We ran DFT (r2SCAN) on Cd3MgZn2O6 [P31m] and found that its calculated min. direct gap is 0.768 eV.

When HfSnS4 [P3m1] (applied [1-100]–[11-20] shear of +2.25%) is calculated with GW (G0W0@PBE), the calculated min. direct gap is 2.579 eV.

When PbCaTi2O6 [P4/mmm] (at the lattice parameters of PbCaZr2O6) is calculated with r2SCAN+rVV10, the calculated min. direct gap is 1.995 eV.

We ran DFT (LDA) on La2ScLuO6 [P3m1] (at the lattice parameters of La2YLuO6) and found that its calculated min. direct gap is 3.485 eV.

When InGaO3 [R3c] is calculated with DFT (PBEsol), the calculated min. direct gap is 1.772 eV. As measured, InGaO3 (β-Ga2O3 type, C2/m) has a band gap of 3.3 eV (approximate).

We ran WC on Na2PtO3 [Fddd] and found that its calculated min. direct gap is 1.492 eV.

When phenacite-type trigermanium tetranitride ([1-100] axis strained uniaxially by +1.2%) is calculated with HSE06@PBE, the calculated min. direct gap is 3.554 eV.

When TiSn3S8 [R-3m] ([11-20] axis strained uniaxially by +2%) is calculated with hybrid DFT (HSE06), the calculated min. direct gap is 1.275 eV.

When wurtzite BAs [P63mc] (+2% biaxial strain in the (0001) plane, other dimensions held) is calculated with HSE06@PBE, the calculated min. direct gap is 2.377 eV. Experimentally, unstrained BAs (zinc blende, F-43m) has a smallest direct gap of 4.12 eV (300 K, spectroscopic ellipsometry).

We ran GW (G0W0@PBE) on Sc2InGaN4 [Pmmm] and found that its calculated min. direct gap is 0.778 eV.

We ran HSE06@PBE on GeSi5N8 [Pm] (+1.5% biaxial strain parallel to (001), zero out-of-plane strain) and found that its calculated min. direct gap is 5.324 eV.

We ran PBEsol0 on AuLiTe4 [P2/c] and found that its calculated min. direct gap is 1.781 eV.

We ran PBE+D3+SOC on MgGeN2 (magnesium germanium nitride) [R-3m] and found that its calculated min. direct gap is 2.621 eV. Experiment gives MgGeN2 (Pna21) a band gap of 4.28 eV (film, optical transmittance).

When Ta2O5 (ditantalum pentoxide) [Cm] (applied [010]–[001] shear of +3%) is calculated with DFT (r2SCAN), the calculated min. direct gap is 3.585 eV. Experimentally, unstrained Ta2O5 (Amm2) has a band gap of 4.0 eV (powder, diffuse reflectance).

When Tl2CsScF6 [I4/m] (under 2 GPa pressure) is calculated with r2SCAN0, the calculated min. direct gap is 6.226 eV.

We ran HSE06@PBE on CsAuSe [Cmcm] and found that its calculated min. direct gap is 2.727 eV.